First-principles data

| Crystal | Symmetry | Case | Functional | Remark | Result | expt. |
|---|---|---|---|---|---|---|
| MoPtSe2Te2 | - | 2D slab, at the lattice parameters of ZrPtSe2Te2 | HSE06 | - | maximum site-projected spin moment 2.003 μB | - |
| In2Ga3Sb5 | Imm2 | -3.6% uniaxial strain along [100] | PET-MAD-S 1.6 (machine-learned potential) | - | average volume per atom 30.7 Å3/atom | - |
| Ag3Co3MnO8 | #166 | - | PBE+U | - | net spin moment 0.20 μB/atom | - |
| tetragonal Mg2TiO4 | - | -4.5% biaxial strain parallel to (001) | LDA | - | lattice parameter along the a axis 5.653 Å; lattice parameter c 8.726 Å; crystallographic density Dx 3.822 g/cm3; mean nearest-neighbour distance 1.907 Å; d_min(O–first shell) 1.856 Å; d_max from O to its first coordination shell 2.086 Å | unstrained Mg2TiO4 (P4322): a = 5.975, c = 8.414 Å (powder diffraction); unstrained Mg2TiO4 (tetragonal, P4122): density 3.52 g/cm³ |
| magnesite (MgCO3) | R-3c | - | revPBE | - | calculated energy band gap 5.03 eV | - |
| KTaO3 | Cmcm | - | LDA | - | formation energy per atom -2.81 eV atom⁻¹ | KTaO3 (perovskite, Pm-3m): formation enthalpy -1408 kJ/mol, or -2.919 eV/atom (powder, calorimetry) |
| Ga2PSb | #115 | - | PBEsol | doubtful: so small a gap may close between the k-points | calculated energy band gap 0.10 eV | - |
| CoNiSi2 | Pmn21 | - | r2SCAN | - | average volume per atom 11.7 Å3/atom | - |
| RbCdF3 | #221 | - | CHGNet 0.3.0 (machine-learned potential) | - | average volume per atom 18.3 Å3/atom | - |
| A-type Lu2O3 | #164 | - | PBE | - | average volume per atom 12.7 Å3/atom | Lu2O3 (I213): volume 14.02 Å³/atom (diffraction) |
| CoCl2 | - | 2D slab, +3.6% equibiaxial in-plane strain | LDA | - | calculated energy band gap 0.00 eV | - |
| YPt2InSb | #129 | - | PET-MAD-S 1.6 (machine-learned potential) | without LO-TO splitting | highest optical phonon frequency at Γ 201 1/cm | - |
| RbZn4As3 | #123 | +1.6% strain along [110], no Poisson relaxation | HSE06 | - | calculated energy band gap 0.59 eV | unstrained RbZn4As3 (P4/mmm): band gap 0.58 eV (polycrystal, Arrhenius fit of intrinsic resistivity above 595 K) |
| Cs3NiCl5 | #140 | - | PBE | doubtful | harmonic average of the effective mass of holes over crystal directions 4.492 m_e | - |
| Co | #225 | antiferromagnetic order between adjacent (111) planes | LDA | - | near-Fermi-level density of states (DOS, window half-width ≈ 0.4 eV) 2.149 states/eV per atom; maximum site-projected spin moment 0.000 μB | Co (cubic close-packed (fcc), nanocrystalline, Fm-3m): ordered moment 1.8 μB (film, 21.6 nm, for Co, 300 K, SQUID magnetometry) |
| TiNb5W2C4 | Pm | +1.6% uniaxial strain along [001], other dimensions held | PBE | - | near-Fermi-level density of states (DOS, window half-width ≈ 0.4 eV) 0.435 states/eV per atom | - |
| Co2PdPt | #11 | - | MACE-MPA-0 (machine-learned potential) | - | average volume per atom 13.5 Å3/atom | - |
| Ti4C3N | #221 | -1.5% [001] uniaxial strain | PBEsol | - | average volume per atom 9.6 Å3/atom | - |
| Na3In | Fm-3m | on the lattice of Na3Hg | LDA | - | calculated energy band gap 0.00 eV | - |
| GeO2 | #155 | - | PBE | - | crystallographic density Dx 2.983 g/cm3; mean nearest-neighbour distance 1.760 Å; lattice parameter along the a axis 8.499 Å; lattice parameter c 8.380 Å; average nearest-neighbor distance at the 4-coordinate Ge site 1.763 Å | GeO2 (amorphous): density 3.604 g/cm³ |
| PtCdSeTe | #123 | - | PET-OMAD-S (machine-learned potential) | - | formation energy per atom -0.16 eV atom⁻¹ | - |
| SnGeO2 | #36 | - | HSE06@PBE | - | calculated energy band gap 2.27 eV | - |
| CdMnFeO4 | Pnma | - | PBE+U | - | lattice parameter along the a axis 9.449 Å; unit-cell parameter b 3.073 Å; lattice parameter c 10.61 Å | - |
| InTe | #12 | - | PBE+D3(BJ) | doubtful: the gap is so narrow that the bands may be crossed or inverted | calculated energy band gap 0.09 eV | InTe (tetragonal TlSe-type, I4/mcm): band gap 0.4 eV (77 K, scanning tunnelling spectroscopy) |
| TaSi4CGe4 | #44 | - | r2SCAN | - | average volume per atom 19.3 Å3/atom | - |
| VCr2O6 | Cmmm | - | PBEsol | - | crystallographic density Dx 4.902 g/cm3; mean nearest-neighbour distance 1.883 Å; lattice parameter along the a axis 6.273 Å; unit-cell parameter b 6.318 Å; lattice parameter c 8.579 Å | - |
| SrMnCO2 | #47 | +2% strain along [100], no Poisson relaxation | r2SCAN | - | near-Fermi-level density of states (DOS, window half-width ≈ 0.4 eV) 0.147 states/eV per atom; maximum site-projected spin moment 2.679 μB | - |
| monoclinic ZnWO4 | - | +1.5% [100] uniaxial strain | PBEsol | without LO-TO splitting | highest optical phonon frequency at Γ 873 1/cm | unstrained ZnWO4 (wolframite, P2/c): highest zone-centre phonon 906.9 cm⁻¹ (298 K, highest Raman-active mode, Ag; infrared modes not listed, Raman spectroscopy) |
| Cd2STe | P-4m2 | - | PET-OMat-S (machine-learned potential) | without LO-TO splitting | highest optical phonon frequency at Γ 221 1/cm | - |
| Pb4SSe3 | #25 | - | rev-vdW-DF2 | - | crystallographic density Dx 7.947 g/cm3; mean nearest-neighbour distance 3.015 Å; lattice parameter along the a axis 4.320 Å; unit-cell parameter b 12.27 Å; lattice parameter c 4.326 Å; average nearest-neighbor distance at the 3-coordinate Pb site 3.028 Å | - |
| SnC7 | #25 | under 2 GPa pressure | PBEsol | - | lattice parameter along the a axis 2.713 Å; unit-cell parameter b 5.694 Å; lattice parameter c 3.973 Å; crystallographic density Dx 5.485 g/cm3; mean nearest-neighbour distance 1.644 Å; average nearest-neighbor distance at the 4-coordinate C site 1.686 Å | - |
| C15 HfZn2 | #227 | - | RPBE | - | near-Fermi-level density of states (DOS, window half-width ≈ 0.2 eV) 1.181 states/eV per atom; Voigt–Reuss–Hill shear modulus 62.35 GPa; E_Hill 155.9 GPa; elastic stiffness c11 190.4 GPa; elastic stiffness c12 60.91 GPa; elastic stiffness c44 60.81 GPa | - |